DFT results

γ-Si3N4 (Fd-3m)
functional: PET-OMat-S (machine-learned potential)
G_Hill: 248.9 GPa
isotropic Young's modulus in the Voigt–Reuss–Hill (VRH) scheme: 585.8 GPa
energy difference ΔE with respect to the P63/m phase: 151.7 meV/atom
observed: shear modulus 148 GPa (γ, spinel, nanoindentation), Young's modulus 583.8 GPa (cubic spinel (gamma), ceramic, Brillouin scattering)

Pb7SeTe6 (C2/m, #12), +0.8% isotropic strain within the (001) plane
functional: PET-OMat-S (machine-learned potential)
energy difference ΔE with respect to the unstrained lattice: 0.735 meV/atom
avg. in-plane stress (+ = tension): 0.428 GPa

dhcp Pd (P6_3/mmc, #194)
functional: TPSS
density of states within about 0.2 eV of the Fermi energy: 2.222 states/eV per atom
average Fermi velocity: 2.324 10⁵ m/s

SrIn2 (P6/mmm, #191)
functional: r2SCAN
E_f: -0.54 eV per atom

In3ScN4 (Pc)
functional: PBE
remark: doubtful
mh* (harmonic average over directions): 0.428 m0

FeZnMn4O8 (F-43m)
functional: PBE+U
volume per atom: 11.4 A^3/atom

BaCaZr2O6 (Imm2, #44), ε_[100] = -0.75%, uniaxial
functional: PBE
volume per atom: 14.2 A^3/atom

ZrPt2Se6 (P-3m1, #164)
functional: GFN1-xTB (tight binding)
remark: doubtful: it relaxed to a cell whose proportions differ from the given one's by over 8%; without LO-TO splitting
highest-frequency Γ mode without LO–TO splitting: 216 cm-1

SiSeH2 (P4/mmm, #123)
functional: PBE
lowest optical phonon frequency at Γ (imaginary shown as negative): -31.85 cm-1

Au2InSb (P21/m)
functional: r2SCAN
density of states within about 0.2 eV of the Fermi energy: 0.413 states/eV per atom

In2SeS (P6_3mc, #186), at 4 GPa
functional: GW (G0W0@PBE)
calculated bandgap: 1.46 eV

CdHgSTe (P3m1)
functional: PBE
K0: 40 GPa

B2 TaW
functional: PBE
K0: 247 GPa

alpha-PbO (P4/nmm, #129)
functional: PBEsol+D3(BJ)
calculated bandgap: 0.89 eV
observed: band gap 1.9 eV (tetragonal alpha-PbO, optical measurement)

Tm3Fe4Si4 (Immm, #71)
functional: PBE
unit cell dimension a: 4.034 Å
b-axis lattice constant: 6.589 Å
lattice constant c: 13.13 Å

GeSb2S4 (R3m, #160)
functional: r2SCAN+rVV10
remark: doubtful: the gap is so narrow that the bands may be inverted
mh* (harmonic average over directions): 1.758 m0